According to DFT-LDA, Sn3TiO6 (P4/mmm, no. 123) (remark: doubtful) has a mean electron effective mass of 0.65 electron masses.
At the DFT-LDA level, Zn5S4Te (R-3m) shows a formation energy of -0.5 eV per atom.
At the RPBE level, SnHfCa2O6 (Pmm2, no. 25) shows a mean electron effective mass of 0.39 electron masses.
According to WC, ilmenite-type MgSnO3 (R-3) (-1.5% biaxial strain in the (0001) plane) has a hole mass (harmonic mean over directions) of 1.826 m_e, an energy relative to the unstrained cell of 5.590 meV/atom and a mean in-plane stress, positive in tension of -5.254 GPa.
At the PET-OMat-S (machine-learned potential) level, NiCoGeSi (P21/m, no. 11) shows a formation energy of -0.4 eV per atom.
According to SevenNet-0 (machine-learned potential), Ta2ScLaO8 (Cm, no. 8) has a volume of 14 Å³ per atom.
According to rev-vdW-DF2, AlB3N3P (Imm2, no. 44) has a volume of 11 Å³ per atom.
Experiment gives PbS (Fm-3m) a longitudinal speed of sound of 3460 m/s, or 3.46 km/s (NaCl type), a transverse speed of sound of 1900 m/s (300 K, ultrasonic pulse-echo) and a Debye temperature of 227 K (200 K, calorimetric). At the r2SCAN+rVV10 level, galena (PbS) (Fm-3m, no. 225) shows a longitudinal speed of sound in a polycrystal of 3.721 km/s, a transverse speed of sound in a polycrystal of 2.091 km/s and an elastic Debye temperature of 233.0 K.
According to GGA-PBEsol, Sn7Si (P-43m) has a bulk modulus of 45 GPa.
At the PBE+D3(BJ) level, AlB3P4 (P-6m2, no. 187) shows a formation energy of 0.5 eV per atom.
According to GGA-PBE, AlGa7P3As5 (Cm, no. 8) (uniaxial strain ε = +3% along [001]) has a longest distance from As to its first shell of neighbours of 2.528 Å and a mean transverse strain of -0.615 %.
At the GGA-PBE level, ZnHgSiSe4 (I-4, no. 82) (remark: doubtful) shows a static dielectric constant of 14.
At the PET-OMat-S (machine-learned potential) level, Ta2HfC2Si (P3m1, no. 156) shows an elastic constant C44 of 31.04 GPa.
When Sn (Fd-3m) is measured, the C11 is 69 GPa (inelastic neutron scattering), the C12 is 29 GPa (diamond) and the C44 is 32 GPa (inelastic neutron scattering data). When Sn (I41/amd) is measured, the shear modulus is 17.2 GPa. When Sn (tetragonal (white tin), I41/amd) is measured, the Young's modulus is 53 GPa. According to rev-vdW-DF2, diamond cubic Sn has a density of states within about 0.2 eV of the Fermi level of 0.089 states/eV per atom, a shear modulus (Hill average) of 19.42 GPa, a Young's modulus (Hill average) of 48.78 GPa, an elastic constant C11 of 51.74 GPa, an elastic constant C12 of 24.10 GPa and an elastic constant C44 of 24.39 GPa.
According to PET-OMAD-S (machine-learned potential), InHF2 (P4/mmm, no. 123) (+1.5% biaxial strain parallel to (001)) has an energy relative to the unstrained cell of 5.559 meV/atom and a mean in-plane stress, positive in tension of 3.497 GPa.
At the MACE-MPA-0 (machine-learned potential) level, TaYLa2O7 (Cmmm, no. 65) shows a lowest optical phonon at the zone centre (negative if imaginary) of -111.9 cm⁻¹.